{"compound": "Cs2PdI2Cl4(100) surface", "space_group": "#139", "system": "12.1 Å film", "method": "HISS", "calculated band gap [eV]": 2.38}
{"compound": "V3Cr3Mn2", "space_group": "#47", "method": "SCAN+rVV10", "density of states within about 0.4 eV of the Fermi level [states/eV per atom]": 0.543}
{"compound": "NbMoS4", "space_group": "#8", "system": "two-dimensional structure, 1 layer", "method": "rev-vdW-DF2", "formation energy [eV per atom]": -1.03}
{"compound": "ScHfTi2Sb2(100) surface", "space_group": "#107", "system": "7.9 Å film", "method": "r2SCAN+SOC", "remark": "doubtful: it includes the strain energy of another functional's geometry", "surface energy [J/m²]": 1.64}
{"compound": "Sc2Nb2Fe2Si3Ge", "space_group": "#8", "method": "MACE-MPA-0 (machine-learned potential)", "formation energy [eV per atom]": -0.61}
{"compound": "LaCeIr2Ga6", "space_group": "#38", "method": "r²SCAN", "mean distance from La to its 16 nearest neighbours [Å]": 3.342}
{"compound": "InSb (indium monoantimonide)", "space_group": "#156", "system": "Ir_In, 1 in 18", "method": "MS0", "remark": "doubtful: it includes the strain energy of another functional's geometry", "substitution energy [eV]": 1.56}
{"compound": "Li2UF8", "space_group": "#139", "method": "HSE", "highest zone-centre vibration of the computed cell [cm⁻¹]": 611.5}
{"compound": "Hf3S2Se2Te2", "space_group": "#5", "system": "two-dimensional structure, 1 layer", "method": "r2SCAN+D3(BJ)", "hole mass (harmonic mean over directions) [m_e]": 0.211}
{"compound": "Mg15Y", "space_group": "#187", "system": "Li_Mg (site 5 of 5), 1 in 30", "method": "r²SCAN", "density of states within about 0.4 eV of the Fermi level [states/eV per atom]": 0.453}
{"compound": "MgCdZn2Te4", "space_group": "#42", "method": "SG4", "volume [Å³ per atom]": 30.7}
{"compound": "TiMnSb(010) surface", "space_group": "#62", "system": "5.7 Å film", "method": "GGA-PBEsol", "remark": "doubtful", "calculated band gap [eV]": 0.00}
{"compound": "Ga7AlSiAs7", "space_group": "#1", "system": "close pair", "method": "HSE", "calculated widest gap near the Fermi level [eV]": 1.365, "calculated gap between filled and empty levels [eV]": 0.000}
{"compound": "In5GaP4Sb2", "space_group": "#156", "system": "V_In (q = 0) (site 5 of 5), 36-atom cell", "method": "HSEsol", "remark": "doubtful", "net spin moment of the cell [μB]": 0.500, "largest spin moment on one atom [μB]": 0.103}
{"compound": "LiBa2GaS4", "space_group": "#11", "system": "O_S (site 1 of 3), 1 in 16", "method": "HSE", "calculated widest gap near the Fermi level [eV]": 3.222, "calculated gap between filled and empty levels [eV]": 3.222, "lab value": "undoped LiBa2GaS4 (P21/m): band gap 3.54 eV (diffuse reflectance)"}
{"compound": "Cu2GeSe2Te", "space_group": "Imm2", "method": "PET-MAD-S 1.6 (machine-learned potential)", "formation energy [eV per atom]": -0.24}
{"compound": "Y3Pd2Sn3", "space_group": "#157", "method": "MVS", "density of states within about 0.4 eV of the Fermi level [states/eV per atom]": 0.476}
{"compound": "BaZnP2O7 (barium zinc diphosphate)", "space_group": "#2", "system": "Hg_Zn, 1 in 4", "method": "HSE", "calculated widest gap near the Fermi level [eV]": 5.180, "calculated gap between filled and empty levels [eV]": 5.180}
{"compound": "Ti5Ru6As", "system": "(001) film, about 13 Å thick (on the ordered crystal's own axes), with V for the outermost Ti", "method": "GGA-PBEsol", "mean distance to the nearest neighbour [Å]": 2.551, "height between the outermost atoms [Å]": 10.68, "distance from a replaced site to the nearest atom of the rest of the film [Å]": 2.574}
{"compound": "Ru3Pt2Ag(010) surface", "space_group": "#8", "system": "4.1 Å film", "method": "GGA-PBEsol", "work function [eV]": 4.73}
{"compound": "Ca2Cu4Zn3Al", "space_group": "#115", "system": "Al_Cu (q = 0) (site 3 of 3), 30-atom cell", "method": "r²SCAN", "density of states within about 0.4 eV of the Fermi level [states/eV per atom]": 0.406}
{"compound": "Mn7Fe9", "space_group": "#221", "system": "Zn_Mn (site 3 of 3), 1 in 14", "method": "GGA-PBEsol", "remark": "doubtful", "net spin moment of the cell [μB]": 47.78}
{"compound": "HgPF6Br", "space_group": "#1", "system": "two-dimensional structure, 1 layer", "method": "vdW-DF3-opt2", "remark": "doubtful", "ionization energy [eV]": 10.23}
{"compound": "Zn8InGa3Mg4", "space_group": "#2", "method": "GGA-PBEsol", "density of states within about 0.4 eV of the Fermi level [states/eV per atom]": 0.332, "energy of mixing from Zn2GaMg and Zn2InMg in the C2/m structure [meV/atom]": 5.757}